{"compound": "InSi2Sb", "space_group": "P21", "method": "r2SCAN+rVV10", "volumetric mass density [g/cm3]": 4.38, "formation energy ΔE_cp relative to the most competing phases [meV/atom]": 88, "E_coh per atom [eV atom⁻¹]": 3.78}
{"compound": "Mn3CoIr24", "space_group": "R-3m", "method": "r²SCAN", "volumetric mass density [g/cm3]": 20.46, "formation energy ΔE_cp relative to the most competing phases [meV/atom]": 54, "E_coh per atom [eV atom⁻¹]": 6.69, "electronic density of states at the Fermi level N(E_F) [per eV per atom]": 0.82}
{"compound": "Cu2AuSn(100) slab", "space_group": "Pmmn", "method": "GGA-PBEsol", "workfunction [eV]": 4.49}
{"compound": "KAg(NO3)F", "space_group": "Imm2", "method": "r²SCAN", "volumetric mass density [g/cm3]": 3.62, "E_coh per atom [eV atom⁻¹]": 3.62}
{"compound": "Cr2Mo4O9", "space_group": "P-3c1", "method": "HSE", "calculated minimum direct energy gap [eV]": 1.74, "volumetric mass density [g/cm3]": 6.63}
{"compound": "CsFeBP3O11", "space_group": "Pnma", "method": "r2SCAN+U", "mean atomic volume [Å^3/atom]": 13.8, "expt.": "volume = 13.38 Å³/atom (293 K, diffraction)"}
{"compound": "Sc2BeC2", "space_group": "I4/mmm", "method": "r²SCAN", "volumetric mass density [g/cm3]": 3.22, "E_coh per atom [eV atom⁻¹]": 5.92, "electronic density of states at the Fermi level N(E_F) [per eV per atom]": 0.301}
{"compound": "copper sesquioxide", "space_group": "Cmmm", "method": "r²SCAN", "largest atomic magnetic moment [μ_B]": 0.71, "magnetic polarization J [T]": 0.33, "abs(P(E_F)) [%]": 19, "energy gain of the FM state over the most stable alternative spin configuration [meV per magnetic atom]": 4.3}
{"compound": "InAlNbTe5", "space_group": "P1", "method": "r2SCAN+rVV10", "mean atomic volume [Å^3/atom]": 32.5}
{"compound": "Ag2InAs", "space_group": "P4/nmm", "method": "r2SCAN+rVV10", "ΔH_f [eV atom⁻¹]": 0.08}
{"compound": "BiMoSbSe5", "space_group": "P1", "method": "r2SCAN+rVV10", "ΔH_f [eV atom⁻¹]": -0.47}
{"compound": "CaCuZnMnSe4", "space_group": "P3m1", "method": "r²SCAN", "formation energy ΔE_cp relative to the most competing phases [meV/atom]": 52, "electronic density of states at the Fermi level N(E_F) [per eV per atom]": 0.12}
{"compound": "KMn2Cu2AsSe2", "space_group": "P4mm", "method": "r²SCAN", "mean atomic volume [Å^3/atom]": 20.7}
{"compound": "Cu3InO6", "space_group": "P-1", "method": "r²SCAN", "mean atomic volume [Å^3/atom]": 12.8}
{"compound": "SiTe2Se2", "space_group": "R-3m", "method": "r2SCAN+rVV10", "volumetric mass density [g/cm3]": 5.43, "formation energy ΔE_cp relative to the most competing phases [meV/atom]": 165, "E_coh per atom [eV atom⁻¹]": 3.18, "electronic density of states at the Fermi level N(E_F) [per eV per atom]": 0.33}
{"compound": "Ti2Fe2RhSn", "space_group": "P-3m1", "method": "r²SCAN", "shear modulus [GPa]": 85, "Young's modulus E [GPa]": 215}